Calculated properties

## trigonal ordered Sn₀.₅Si₀.₅O₂ (#164)
MACE-MPA-0 (machine-learned potential) results
volume per atom: 22.3 Å³ per atom

## rock-salt YAs (#225)
LDA results
volume per atom: 23.0 Å³ per atom
measured: volume 24.21 Å³/atom (diffraction)

## tetragonal ordered In₀.₅Sc₀.₅N (#115)
LAK results
volume per atom: 15.5 Å³ per atom

## orthorhombic GeAl (#65)
PET-OMAD-S (machine-learned potential) results
volume per atom: 17.5 Å³ per atom

## Rh5CoAl6 (Cmmm)
r2SCAN results
volume per atom: 12.9 Å³ per atom

## SnGe2SiO8 (P-1), -1% biaxial strain in the (001) plane
CHGNet 0.3.0 (machine-learned potential) results
volume per atom: 9.8 Å³ per atom

## orthorhombic indium silver oxide (InAgO) (#67)
PBE results
volume per atom: 20.5 Å³ per atom

## TiCo2Al (P4/mmm), -0.8% uniaxial strain along [001]
PBEsol results
volume per atom: 12.0 Å³ per atom

## ZrBr (R-3m), +1.6% biaxial strain in the (0001) plane
PBE+D3(BJ) results
volume per atom: 25.2 Å³ per atom
measured: unstrained ZrBr (R-3m): volume 24.86 Å³/atom (diffraction)

## monoclinic ordered Si₀.₁₂₅Ge₀.₈₇₅ (#8), +1% (010) biaxial strain
Tersoff (force field) results
volume per atom: 22.6 Å³ per atom

## ZrTi3O8 (Immm)
PET-OMat-S (machine-learned potential) results
volume per atom: 11.3 Å³ per atom

## tetragonal lanthanum ruthenium copper antimonide (La₂RuCuSb₄) (#115), -1% (100) biaxial strain
MACE-MPA-0 (machine-learned potential) results
volume per atom: 25.1 Å³ per atom

## Li2TaNbO6 (R-3), -0.75% uniaxial strain along [1-100]
SevenNet-l3i5 (machine-learned potential) results
volume per atom: 11.0 Å³ per atom

## Zr3Si5C8 (P3m1), +1% uniaxial strain along [0001]
SevenNet-l3i5 (machine-learned potential) results
volume per atom: 12.9 Å³ per atom

## rock-salt NaF (#225)
LDA results
volume per atom: 11.5 Å³ per atom
measured: volume 12.44 Å³/atom (303 K, diffraction)

## PbPdS2 (Imma)
PET-MAD-S 1.6 (machine-learned potential) results
volume per atom: 22.5 Å³ per atom

## hexagonal zirconium nitride (ZrN) (#194)
PBE results
volume per atom: 12.1 Å³ per atom
measured: ZrN (Fm-3m): volume 11.99 Å³/atom (diffraction)

## trigonal ZrSi₃C₂Ge₂ (#156), at p = 5 GPa
SevenNet-0 (machine-learned potential) results
volume per atom: 14.7 Å³ per atom

## orthorhombic Hg₃CdSTe₃ (#25)
Stillinger-Weber (force field) results
volume per atom: 31.3 Å³ per atom

## rhombohedral ZrGe₂N₄ (#160)
PBE results
volume per atom: 11.6 Å³ per atom

## rhombohedral manganese oxide (MnO) (#166)
rigid-ion Morse (force field) results
remark: doubtful
volume per atom: 10.9 Å³ per atom
measured: MnO (Fm-3m): volume 10.98 Å³/atom (diffraction)

## rhombohedral Sr₂NBr (#166)
CHGNet 0.3.0 (machine-learned potential) results
volume per atom: 25.0 Å³ per atom
measured: volume 24.37 Å³/atom (diffraction)

## monoclinic lithium silver iron telluride (LiAgFeTe₂) (#12), at p = 1.5 GPa
MACE-MPA-0 (machine-learned potential) results
remark: not the ground state
volume per atom: 25.3 Å³ per atom

## Cd4Hg2SeS5 (P3m1)
Stillinger-Weber (force field) results
volume per atom: 25.4 Å³ per atom